| Compound | Space group | System | Theory | Result | observed |
|---|---|---|---|---|---|
| AgSbTeSe | R3m, no. 160 | - | HSE06+D3 | theoretical E_gap 0.00 eV | - |
| Zn(OH)F | Pnma | - | r2SCAN | net spin moment 0.00 Bohr magnetons per atom | - |
| KYCo2O5 | P4/mmm, no. 123 | double counting: following, kelvin: 600 | PBEsol+DMFT at 600 K, paramagnetic | energy gap from paramagnetic DMFT 1.8 eV; largest long-lived local moment along one axis in paramagnetic DMFT 3.6 Bohr magnetons; largest equal-time local moment ⟨m_z²⟩^(1/2) from dynamical mean-field theory (DMFT) 3.68 Bohr magnetons | - |
| Mg4CdSe5 | I-4, no. 82 | - | HSEsol | theoretical E_gap 3.10 eV | - |
| PbFe2Se4 | I422, no. 97 | - | r2SCAN+rVV10 | max. atomic moment 3.31 Bohr magnetons; J_s 0.00 T; energy of the lowest non-ferromagnetic order relative to the ferromagnetic state -504 meV per magnetic atom | - |
| NaCo2Ge2 | I4/mmm, no. 139 | - | r2SCAN | formation energy from the elements -0.06 eV per atom | - |
| Ni3SeO8 | R-3m | - | r2SCAN+rVV10 | D_calc 5.20 g/cc; formation energy with respect to competing phases 107 meV atom⁻¹; atomisation energy per atom 4.18 eV per atom; DOS at the Fermi level 0.32 per eV per atom | - |
| hexagonal Be3N2 | - | - | r2SCAN+rVV10 | formation energy from the elements -1.23 eV per atom | formation enthalpy = -571.1 kJ/mol (hexagonal, 298.15 K) |
| Cs2Co5O10 | C2/m | - | r2SCAN+U | formation energy from the elements -1.16 eV per atom | - |
| Y2SnICl | P2/m, no. 10 | - | r2SCAN | D_calc 4.55 g/cc; formation energy with respect to competing phases 36 meV atom⁻¹; atomisation energy per atom 4.35 eV per atom | - |
| Li3Mn2NbO6 | C2/m | - | r2SCAN+U | band-edge d-orbital character (lesser of donor at the valence edge and acceptor at the conduction edge) 51 % | - |
| LiZn3BO5 | C2221 | - | r2SCAN | D_calc 4.92 g/cc; atomisation energy per atom 4.60 eV per atom | - |
| Li4GeS4 | P-1, no. 2 | - | r2SCAN | net spin moment 0.00 Bohr magnetons per atom | - |
| POF3 | R3m, no. 160 | - | PBE | V/N 21.3 Å3/atom | - |
| MnFe4F15 | C2/c, no. 15 | - | r2SCAN+U | formation energy from the elements -2.66 eV per atom | - |
| alpha-NaCoO2 | - | - | r2SCAN+U | formation energy from the elements -1.53 eV per atom | - |
| HgSe | Pnma, no. 62 | - | r2SCAN+D4 | V/N 27.7 Å3/atom | HgSe (F-43m): volume = 28.15 Å³/atom (diffraction) |
| RbCuSb2Se3S | Cmcm, no. 63 | - | r2SCAN+rVV10 | formation energy from the elements -0.52 eV per atom | - |
| CrClF2 | P42/mnm | - | r2SCAN+U | max. atomic moment 2.43 Bohr magnetons; J_s 0.00 T; energy of the lowest non-ferromagnetic order relative to the ferromagnetic state -22 meV per magnetic atom | - |
| Ti4Fe5Co7 | P-43m | - | r2SCAN | formation energy from the elements -0.29 eV per atom | - |
| Y8Th3Co6Cd2 | Cm | - | PBE | formation energy from the elements -0.18 eV per atom | - |
| FeGa4N5 | Cmc2_1, no. 36 | - | r2SCAN+rVV10 | max. atomic moment 3.40 Bohr magnetons; J_s 0.00 T; energy of the lowest non-ferromagnetic order relative to the ferromagnetic state -534 meV per magnetic atom | - |
| ZnAl2S4 | Fd-3m, no. 227 | - | HSE06 | theoretical minimum direct energy gap 3.50 eV; D_calc 3.27 g/cc; formation energy with respect to competing phases -32 meV atom⁻¹ | density = 3.3 g/cm³ (spinel, experimental density) |
| Ba4CaTl2Sb | I4/mcm, no. 140 | - | PBEsol | volumetric elastic modulus 21 GPa; shear modulus of elasticity 13 GPa; Young's modulus of elasticity 32 GPa | - |